Bi4O4IBr3 (Pm) / SevenNet-0 (machine-learned potential) / Hill shear modulus 8.78 GPa / aggregate Young's modulus Y (VRH) 22.89 GPa / maximum phonon frequency at Γ (simulation cell) 477.4 cm⁻¹ / Poisson's ratio (Hill) 0.303 / polycrystalline longitudinal sound velocity 2.066 km/s / transverse wave speed cT in a polycrystalline solid 1.098 km/s
ordered GaP0.2As0.8 (R3m, #160) / MACE-MPA-0 (machine-learned potential) / Hill shear modulus 36.45 GPa / aggregate Young's modulus Y (VRH) 92.95 GPa / C11 124.7 GPa / C12 44.95 GPa / C13 36.89 GPa / C33 132.8 GPa
PdNi3 (P21/m, #11) / MEAM (force field) / Hill shear modulus 73.66 GPa / aggregate Young's modulus Y (VRH) 195.4 GPa
Hf2Zr2WC5 (R-3m) / PET-OMAD-S (machine-learned potential) / Hill shear modulus 170.6 GPa / aggregate Young's modulus Y (VRH) 416.7 GPa / C11 467.4 GPa / C12 130.2 GPa / C13 151.2 GPa / C33 440.5 GPa
cubic aluminum phosphide / CHGNet 0.3.0 (machine-learned potential) / Hill shear modulus 7.40 GPa / aggregate Young's modulus Y (VRH) 21.64 GPa / C11 101.7 GPa / C12 89.77 GPa / C44 8.54 GPa / Poisson's ratio (Hill) 0.462
InGa2Al2As5 (Imm2, #44) / PET-OMAD-S (machine-learned potential) / Hill shear modulus 32.68 GPa / aggregate Young's modulus Y (VRH) 83.54 GPa / Poisson's ratio (Hill) 0.278 / hardness (Vickers, empirical estimate) 4.935 GPa / polycrystalline longitudinal sound velocity 4.726 km/s / transverse wave speed cT in a polycrystalline solid 2.621 km/s
Zn3CdS3Se (Cm, #8) / PET-OMAD-S (machine-learned potential) / Hill shear modulus 26.57 GPa / aggregate Young's modulus Y (VRH) 70.46 GPa / maximum phonon frequency at Γ (simulation cell) 317.2 cm⁻¹ / ΔH_mix relative to Zn4S3Se (Cm) and Cd4S3Se (Cm) 17.17 meV per atom
Sn2Si2SSe7 (P1) / PET-MAD-S 1.6 (machine-learned potential) / Hill shear modulus 13.12 GPa / aggregate Young's modulus Y (VRH) 32.51 GPa / maximum phonon frequency at Γ (simulation cell) 489.2 cm⁻¹ / ΔH_mix relative to Sn4SSe7 (C2) and Si4SSe7 (C2) -14.39 meV per atom / Poisson's ratio (Hill) 0.238 / polycrystalline longitudinal sound velocity 2.996 km/s
ScInGaAlO6 (R3, #146) / PBEsol / Hill shear modulus 90.71 GPa / aggregate Young's modulus Y (VRH) 236.2 GPa / C11 347.3 GPa / C12 161.7 GPa / C13 124.2 GPa / C33 288.8 GPa
rock-salt SnTe (Fm-3m) / PBE / Hill shear modulus 28.15 GPa / aggregate Young's modulus Y (VRH) 68.86 GPa / C11 117.6 GPa / C12 3.36 GPa / C44 16.78 GPa / Poisson's ratio (Hill) 0.223 [lab value: shear modulus 19.7 GPa (ultrasonic pulse echo), Young's modulus 51.2 GPa (ultrasonic pulse echo), C11 112.5 GPa (298 K), C12 7.5 GPa (298 K), C44 9.7 GPa (single crystal), Poisson's ratio 0.267 (isotropic average of measured elastic constants)]
MgCd2ZnTe4 (I-4, #82) / PBEsol / Hill shear modulus 15.32 GPa / aggregate Young's modulus Y (VRH) 40.99 GPa / C11 54.54 GPa / C12 35.93 GPa
CdZn3S2Se2 (P3m1) / PET-OMat-S+D3(BJ) (machine-learned potential) / Hill shear modulus 25.02 GPa / aggregate Young's modulus Y (VRH) 66.45 GPa / C11 98.01 GPa / C12 49.99 GPa / C13 40.52 GPa / C33 121.5 GPa
Ga6Al5InAs3Sb9 (Cm, #8) / PET-OMat-S (machine-learned potential) / Hill shear modulus 29.02 GPa / aggregate Young's modulus Y (VRH) 72.46 GPa / maximum phonon frequency at Γ (simulation cell) 316.5 cm⁻¹ / ΔH_mix relative to Ga2Al2AsSb3 (R3m) and Ga2In2AsSb3 (R3m) -3.263 meV per atom / Poisson's ratio (Hill) 0.248 / hardness (Vickers, empirical estimate) 4.382 GPa
PTeAsSe2 (Cm, #8) / PET-OMat-S+D3(BJ) (machine-learned potential) / Hill shear modulus 21.80 GPa / aggregate Young's modulus Y (VRH) 54.24 GPa
Ge2SnN4 (Pm, #6) / PBEsol / Hill shear modulus 45.58 GPa / aggregate Young's modulus Y (VRH) 121.0 GPa / maximum phonon frequency at Γ (simulation cell) 870.1 cm⁻¹
NiCuAl (P3m1, #156) / EAM (force field) (remark: doubtful: it relaxed to a cell whose proportions differ from the given one's by over 8%) / Hill shear modulus 24.65 GPa / aggregate Young's modulus Y (VRH) 65.87 GPa / C11 109.5 GPa / C12 48.84 GPa / C13 38.97 GPa / C33 131.0 GPa
BiSbSeS2 (R3m) / PET-OMat-S+D3(BJ) (machine-learned potential) / Hill shear modulus 18.45 GPa / aggregate Young's modulus Y (VRH) 46.99 GPa / C11 81.65 GPa / C12 28.08 GPa / C13 23.29 GPa / C33 32.95 GPa
ordered W0.5Mo0.5Si2 (Cmmm, #65) / PBE / Hill shear modulus 185.3 GPa / aggregate Young's modulus Y (VRH) 430.6 GPa
Ba3SnRu2O9 (P-3m1) / SevenNet-0 (machine-learned potential) / Hill shear modulus 61.38 GPa / aggregate Young's modulus Y (VRH) 160.2 GPa / maximum phonon frequency at Γ (simulation cell) 678.1 cm⁻¹ / ΔH_mix relative to BaSnO3 (Pm-3m) and BaRuO3 (Pm-3m) 20.60 meV per atom
Sr2Ca2Al6O13 (Fmm2) / rigid-ion Morse (force field) / Hill shear modulus 23.55 GPa / aggregate Young's modulus Y (VRH) 64.84 GPa / maximum phonon frequency at Γ (simulation cell) 849.1 cm⁻¹ / ΔH_mix relative to Ca4Al6O13 (I-43m) and Sr4Al6O13 (I-43m) 3.294 meV per atom
ScLaBiFeO6 (R3, #146) / PBEsol (remark: not the ground state) / Hill shear modulus 57.64 GPa / aggregate Young's modulus Y (VRH) 149.1 GPa / C11 253.5 GPa / C12 123.8 GPa / C13 71.00 GPa / C33 130.8 GPa
ordered Ta0.5Nb0.5Te4 (P422, #89) / PBEsol / Hill shear modulus 21.77 GPa / aggregate Young's modulus Y (VRH) 55.34 GPa / maximum phonon frequency at Γ (simulation cell) 222.5 cm⁻¹ / Poisson's ratio (Hill) 0.271 / polycrystalline longitudinal sound velocity 3.026 km/s / transverse wave speed cT in a polycrystalline solid 1.696 km/s
Ga6As3PN2 (P1, #1) / PET-OMat-S (machine-learned potential) / Hill shear modulus 52.84 GPa / aggregate Young's modulus Y (VRH) 131.4 GPa / maximum phonon frequency at Γ (simulation cell) 522.8 cm⁻¹ / ΔH_mix relative to Ga3P2N (Cmc21) and Ga3As2N (Cmc21) 3.264 meV per atom / Poisson's ratio (Hill) 0.243 / hardness (Vickers, empirical estimate) 7.979 GPa
Rb2NaAgTi2O6 (C2, #5) / PBEsol / Hill shear modulus 14.87 GPa / aggregate Young's modulus Y (VRH) 41.64 GPa / maximum phonon frequency at Γ (simulation cell) 794.6 cm⁻¹ / Poisson's ratio (Hill) 0.400 / polycrystalline longitudinal sound velocity 4.425 km/s / transverse wave speed cT in a polycrystalline solid 1.807 km/s